When IrTe2 (C2) is measured, the volume is 23.77 Å³/atom (100 K, diffraction).
Task: estimate the rev-vdW-DF2 result for 1T-iridium ditelluride.
Answer: atomic volume 24.6 Å³ per atom

Q: What does vdW-DF-C09 give for ReNbS2Se2 (space group P3m1)?
A: The magnetic moment per atom is 0.00 μB/atom.

Experiment gives unstrained MgS (Fm-3m) a volume of 17.61 Å³/atom (diffraction).
Task: estimate the RPBE result for rock-salt magnesium monosulfide (space group Fm-3m) (uniaxial [001] strain of -0.5%).
Answer: atomic volume 18.3 Å³ per atom

Q: What does revTPSS give for rhenium molybdenum oxide (ReMoO6) (space group P4/mmm) (pressure: 7.5 GPa)?
A: The atomic volume is 13.3 Å³ per atom.

Q: What does HSE06@PBE give for a free-standing 2D crystal of antimony(III) iodide (-1.6% in-plane biaxial strain)?
A: The electron affinity χ is 3.63 eV.

Task: estimate the MACE-MPA-0 (machine-learned potential) result for Pb5C4Ge (space group R3m).
Answer: atomic volume 21.0 Å³ per atom

Q: What does PBEsol give for Pd2GeSi2 (space group I4/mmm)?
A: The electronic DOS in a window of about ±0.2 eV centered on the Fermi energy is 0.321 states/eV per atom.

Q: What does PW91 give for intermetallic YCd2 (space group P6/mmm) (+1.5% (11-20) biaxial strain)?
A: The electronic DOS in a window of about ±0.2 eV centered on the Fermi energy is 0.752 states/eV per atom and the avg. Fermi velocity v_F is 5.118 10⁵ m/s.

Task: estimate the PBEsol result for potassium cadmium antimonide (KCdSb) (space group P4/nmm).
Answer: enthalpy of formation -0.39 eV/atom

Q: What does PBE+D2 give for yttrium indium aluminum nitride (YIn3Al2N6) (space group Cm)?
A: The direction-averaged hole mass m_h (harmonic mean) is 1.174 m_0.

Task: estimate the PBEsol result for InBi3SeTe5 (space group Cm).
Answer: computed minimum direct band gap 0.638 eV

In the lab, LiNbO3 (R3c) shows a density of 4.647 g/cm³ (single crystal, congruent composition).
Q: What does PBEsol give for lithium metaniobate (space group C2/m)?
A: The theoretical density is 4.109 g/cm3, the average distance from each atom to its closest neighbor is 1.968 Å, the cell parameter a is 5.026 Å, the unit cell dimension b is 9.624 Å, the c-axis length is 5.047 Å and the angle between the a and c axes of the conventional cell is 101.8 degrees.